When trigonal MoW<sub>2</sub> in P-3m1, No. 164 is calculated with LDA (VWN), the calculated band gap is 0.0 eV.

We ran LAK on cubic Al<sub>2</sub>Y in Fd-3m, No. 227 (at 1 GPa) and found that its density of states within about 0.2 eV of the Fermi level is 0.514 states/eV per atom.

As measured, Ba0.5Sr0.5TiO3 (alloy, Pm-3m) has an optical gap of 3.2 eV (film, spin-coated at 8000 rpm on Si(100), annealed 850 C, reflectance Tauc plot). When cubic Ti<sub>2</sub>SrBaO<sub>6</sub> in Fm-3m, No. 225 is calculated with r2SCAN+rVV10, the calculated band gap is 2.2 eV.

When tetragonal BiLiMg in P4/nmm, No. 129 is calculated with PET-OMat-S (machine-learned potential) (remark: without LO-TO splitting), the top optical phonon is 318 cm⁻¹.

When orthorhombic ZrSe<sub>2</sub> in Pca2<sub>1</sub>, No. 29 is calculated with GFN1-xTB (tight binding), the shear modulus (Hill average) is 30.27 GPa, the Young's modulus (Hill average) is 78.26 GPa, the energy relative to the P21/c structure is 1.36 meV/atom, the Poisson's ratio (Hill average) is 0.293 and the longitudinal speed of sound in a polycrystal is 4.143 km/s.

When trigonal Cu<sub>5</sub>Au<sub>3</sub>Sb<sub>8</sub> in P-3m1, No. 164 is calculated with DFT-r2SCAN, the density of states within about 0.4 eV of the Fermi level is 0.417 states/eV per atom.

We ran DFT-PBE on trigonal Nd<sub>2</sub>O<sub>2</sub>Te in P-3m1, No. 164 and found that its net moment is 1.2 μB per atom.

We ran WC on cubic InAl<sub>3</sub>N<sub>4</sub> in Pm-3m, No. 221 (on the lattice of Sc3InN4) and found that its calculated band gap is 0.9 eV.

When Bi1 Ge1 Sb1 Te4 in R3m (+1.2% uniaxial strain along [1-100]) is calculated with DFT (LDA), the volume is 31 Å³ per atom.

When cubic Hg<sub>3</sub>As<sub>2</sub> in Pn-3m, No. 224 is calculated with PET-OMat-S (machine-learned potential), the volume is 28 Å³ per atom.

We ran PW91 on cubic TiSiO<sub>4</sub> in F-43m, No. 216 (+3.6% shear strain between [110] and [001]) (remark: doubtful) and found that its mean electron mass is 3.79 electron masses.

When TlMnVF6 in P321 is calculated with PBE+U, the net moment is 0.8 μB per atom.

In the lab, HgTe (F-43m) at ambient pressure shows a band gap of 0 eV (a semimetal, at an unstated temperature). We ran DFT-HSE06 on cinnabar HgTe in P3121 (at 3 GPa) and found that its calculated smallest direct gap is 1.059 eV.

We ran DFT-r2SCAN on cubic In<sub>4</sub>Sb<sub>3</sub>P in P-43m, No. 215 and found that its lowest optical phonon at the zone centre (negative if imaginary) is 44.61 cm⁻¹.

When monoclinic Si<sub>2</sub>CGe in Pm, No. 6 (+2.4% uniaxial strain along [001]) is calculated with GFN1-xTB (tight binding), the volume is 17 Å³ per atom.

When In4AlPAs4 in Cm (-3% biaxial strain in the (010) plane) is calculated with DFT-r2SCAN, the mean electron mass is 0.06 electron masses.

We ran DFT-PBEsol on orthorhombic NiPtCoCu in Pmmm, No. 47 and found that its density is 13.01 g/cm³, its mean distance to the nearest neighbour is 2.562 Å, its lattice constant a is 3.589 Å, its lattice constant b is 3.656 Å, its lattice constant c is 3.661 Å and its mean distance from the Cu site to its 12 nearest neighbours is 2.571 Å.

We ran DFT-PBE on PbAl2ZrO6 in R32 (on the lattice of PbAl2TiO6) and found that its mean distance to the nearest neighbour is 1.979 Å and its mean distance from the Zr site to its 3 nearest neighbours is 2.060 Å.

We ran PET-OMAD-S (machine-learned potential) on Zr2PtNi in Amm2 (-0.75% biaxial strain in the (001) plane) and found that its energy relative to the unstrained cell is 1.340 meV/atom and its mean in-plane stress, positive in tension is -1.633 GPa.

When trigonal InScN<sub>2</sub> in P3m1, No. 156 is calculated with revPBE+D3(BJ)-ATM, the volume is 15 Å³ per atom.

We ran DFT (LDA) on β-Zn2V2O7 in C2/m (at 12 GPa) and found that its hole mass (harmonic mean over directions) is 2.214 m_e.

When MgTe3 in P-421m (-1% biaxial strain in the (001) plane) is calculated with PET-MAD-S 1.6 (machine-learned potential), the volume is 34 Å³ per atom.

When TaMoN2 in P3m1 is calculated with DFT-PBEsol (remark: doubtful: it includes the strain energy of another functional's geometry), the energy of formation is -0.5 eV per atom.

We ran DFT-PBEsol on trigonal Al<sub>3</sub>NPAs in P3m1, No. 156 and found that its volume is 18 Å³ per atom.

Experimentally, Cs2Te (Pnma) has a band gap of 3.2 eV (p-type). When Cs2Te in Fm-3m is calculated with DFT-HSE06, the calculated band gap is 2.5 eV.

When PbZrO3 in Pnma is calculated with HSE06@PBE, the calculated smallest direct gap is 3.841 eV.

When tetragonal InSc<sub>4</sub>N<sub>5</sub> in I4/m, No. 87 is calculated with PET-OMat-S+D3(BJ) (machine-learned potential), the energy of formation is -1.7 eV per atom.

When CoTa2 (I4/mcm) is measured, the volume is 15.49 Å³/atom (diffraction). We ran DFT-PBEsol on tetragonal CoTa<sub>2</sub> in I4/mcm, No. 140 and found that its volume is 15 Å³ per atom.

When orthorhombic SnTiPb<sub>2</sub>O<sub>6</sub> in Amm2, No. 38 is calculated with HSEsol, the calculated smallest direct gap is 3.410 eV.

We ran DFT-PBE on W4Se5Te3 in Cm (+3.6% shear strain between [100] and [010]) (remark: doubtful) and found that its hole mass (harmonic mean over directions) is 0.965 m_e.

When rhombohedral ScIn<sub>3</sub>O<sub>6</sub> in R3, No. 146 (on the lattice of In3AlO6) is calculated with DFT-PBE, the calculated smallest direct gap is 2.604 eV.

We ran Stillinger-Weber (force field) on tetragonal ZnHg<sub>3</sub>Te<sub>4</sub> in P-4m2, No. 115 (+1.2% biaxial strain in the (001) plane) and found that its lowest optical phonon at the zone centre (negative if imaginary) is 35.05 cm⁻¹.